Mn<sub>3</sub>Si (#221) by r²SCAN+rVV10 -> cell volume per atom 12 Å³ per atom; vs expt.: Mn3Si (Fm-3m): volume 11.71 Å³/atom (diffraction)
Pd<sub>2</sub>Ni<sub>3</sub>In<sub>2</sub> (#12) by GGA-PBEsol -> cell volume per atom 14 Å³ per atom
TaW<sub>2</sub>N<sub>3</sub> (#155) by r²SCAN -> cell volume per atom 10 Å³ per atom
Sc<sub>3</sub>GaO (#15) by r²SCAN -> cell volume per atom 18 Å³ per atom
Cu<sub>2</sub>AsCl (#156) by SevenNet-l3i5 (machine-learned potential) (remark: doubtful: it relaxed to a cell whose proportions differ from the given one's by over 8%) -> cell volume per atom 18 Å³ per atom
V<sub>15</sub>Fe (#65) by GGA-PBEsol -> cell volume per atom 13 Å³ per atom
tetragonal CaTiO<sub>3</sub> perovskite by PET-OMat-S (machine-learned potential) -> cell volume per atom 11 Å³ per atom; vs expt.: volume 11.76 Å³/atom (298 K, diffraction)
Ti2TaCu6 (P6/mmm), at 4.5 GPa by r²SCAN -> cell volume per atom 13 Å³ per atom
La<sub>3</sub>AsS<sub>3</sub> (#11), [001] axis strained uniaxially by +1.6% by HSE -> cell volume per atom 29 Å³ per atom
ScWN<sub>3</sub> (#161) by HSE -> cell volume per atom 12 Å³ per atom
TaPt<sub>4</sub>S<sub>7</sub>Se<sub>3</sub> (#156) by rev-vdW-DF2 -> cell volume per atom 20 Å³ per atom
CrPt2Ag (P4/mmm) by GGA-PBEsol -> cell volume per atom 15 Å³ per atom
BaFe4O7 (P63/m), +0.75% uniaxial strain along [1-100] by r²SCAN (remark: not the ground state) -> cell volume per atom 14 Å³ per atom; vs expt.: unstrained BaFe4O7 (P63/m): volume 13.27 Å³/atom (diffraction)
Cu<sub>2</sub>ZnGaTe<sub>4</sub> (#39) by r²SCAN -> cell volume per atom 27 Å³ per atom
Sc<sub>3</sub>Zn<sub>2</sub>Si<sub>4</sub> (#12) by GGA-PBEsol -> cell volume per atom 16 Å³ per atom
A15 V<sub>3</sub>Pd, [111] axis strained uniaxially by +1% by PET-OMAD-S (machine-learned potential) -> cell volume per atom 13 Å³ per atom; vs expt.: unstrained V3Pd (Pm-3n): volume 13.96 Å³/atom (diffraction)
LaLiCdAs<sub>2</sub> (#156) by HSE -> cell volume per atom 24 Å³ per atom
CTe<sub>2</sub> (#72), starting from the Ibam structure by rVV10 -> cell volume per atom 33 Å³ per atom
Nb<sub>5</sub>Si<sub>3</sub> (#140), [100] axis strained uniaxially by +1.5% by GGA-PBEsol -> cell volume per atom 16 Å³ per atom; vs expt.: unstrained Nb5Si3 (I4/mcm): volume 16.03 Å³/atom (diffraction)
NbPtS<sub>2</sub>TeSe (#1) by rev-vdW-DF2 -> cell volume per atom 22 Å³ per atom
Sc<sub>3</sub>Ga<sub>3</sub>WO<sub>12</sub> (#146) by CHGNet 0.3.0+D3(BJ) (machine-learned potential) -> cell volume per atom 11 Å³ per atom
AuFe4Tb (F-43m) by PET-OMat-S (machine-learned potential) -> cell volume per atom 15 Å³ per atom
Nb<sub>2</sub>Mo<sub>5</sub> (#12), -3% (001) biaxial strain by GGA-PBEsol -> cell volume per atom 15 Å³ per atom
HfTi2S4Se2 (P-3m1) by r²SCAN+D3(BJ) -> cell volume per atom 21 Å³ per atom